First-principles data

Within DFT-PBEsol, double perovskite La₂MgO₆Ti (-0.8% [100] uniaxial strain) is found to have an atomic volume of 12.0 Å³/atom. Experimentally, unstrained La2MgO6Ti (P21/c) has a volume of 12.10 Å³/atom (diffraction).
Within DFT-PBEsol, tetragonal yttrium tantalum oxide (YTaO₄) (No. 115) is found to have an atomic volume of 11.2 Å³/atom. Experimentally, YTaO4 (P2/c) has a volume of 12.21 Å³/atom (diffraction).
Within PET-MAD-S 1.6+D3(BJ) (machine-learned potential), triclinic cadmium zinc oxide (CdZnO₂) (No. 1) is found to have an atomic volume of 13.7 Å³/atom.
cubic Fe-Co-Ni compound Fe₂CoNi (No. 225) (at 6 gigapascals) was studied in EAM (force field), where its atomic volume equals 11.1 Å³/atom.
tetragonal copper tantalum vanadium selenide (Cu₆TaVSe₈) (No. 115) was studied in MACE-MPA-0 (machine-learned potential), where its atomic volume equals 23.1 Å³/atom.
Cd2Zn2S3Se (R3m) was studied in DFT-PBEsol, where its atomic volume equals 22.7 Å³/atom.
rhombohedral cobalt nickel telluride (CoNiTe₂) (No. 166) was studied in DFT-PBEsol, where its atomic volume equals 17.5 Å³/atom.
monoclinic Cd₆Mg₂S₃Se₅ (No. 8) was studied in MACE-MPA-0 (machine-learned potential), where its atomic volume equals 28.0 Å³/atom.
trigonal Ge₅Si₂Sn (No. 156) (-1.5% [0001] uniaxial strain) was studied in DFT-r2SCAN, where its atomic volume equals 23.2 Å³/atom.
trigonal AlNPSb (No. 156) was studied in rev-vdW-DF2, where its atomic volume equals 19.5 Å³/atom.
orthorhombic Ta-Mo-Rh-Co compound TaMoRhCo (No. 47) (at 7.5 gigapascals) was studied in DFT-PBE, where its atomic volume equals 14.1 Å³/atom.
TiSi3O8 (P-4m2) was studied in DFT-r2SCAN, where its atomic volume equals 18.6 Å³/atom.
CrMoN2 (P3m1) (-2% uniaxial strain along [1-100]) was studied in DFT-PBE, where its atomic volume equals 9.1 Å³/atom.
Within DFT-PBEsol, hexagonal Mo-Ag compound MoAg (No. 187) is found to have an atomic volume of 15.9 Å³/atom.
Within MACE-MPA-0 (machine-learned potential), Li6MnCl8 (Fm-3m) is found to have an atomic volume of 18.9 Å³/atom.
orthorhombic Ag-Cu-Sn compound Ag₂CuSn (No. 25) was studied in DFT-PBEsol, where its atomic volume equals 16.8 Å³/atom.
Within rev-vdW-DF2, trigonal BiGe₂ScSe₅ (No. 156) (biaxially strained by -1% in the (0001) plane) is found to have an atomic volume of 24.9 Å³/atom.
Within DFT-PBEsol, tetragonal strontium zirconium titanium oxide (Sr₂ZrTiO₆) (No. 123) is found to have an atomic volume of 13.0 Å³/atom.
tetragonal Al₃As₄Ga₂N (No. 119) was studied in PET-OMat-S (machine-learned potential), where its atomic volume equals 20.2 Å³/atom.
rhombohedral manganese iron titanium oxide (MnFeTi₂O₆) (No. 146) (at 4.5 gigapascals) was studied in DFT-PBEsol, where its atomic volume equals 9.9 Å³/atom.
wurtzite AlP (P63mc) was studied in GFN1-xTB (tight binding), where its atomic volume equals 21.5 Å³/atom.
Within PBE+U, Rb2FeNiF6 (R3m) is found to have an atomic volume of 15.7 Å³/atom.
Within PET-MAD-S 1.6 (machine-learned potential), PbZrO3 (P4mm) (-0.75% biaxial strain in the (001) plane) is found to have an atomic volume of 14.5 Å³/atom. When unstrained PbZrO3 (Pbam) is measured, the volume is 14.27 Å³/atom (100 K, diffraction).
Within GFN1-xTB (tight binding), rutile (O₂Ti) (biaxially strained by -0.5% in the (001) plane) is found to have an atomic volume of 9.2 Å³/atom. When unstrained O2Ti (P42/mnm) is measured, the volume is 10.41 Å³/atom (diffraction).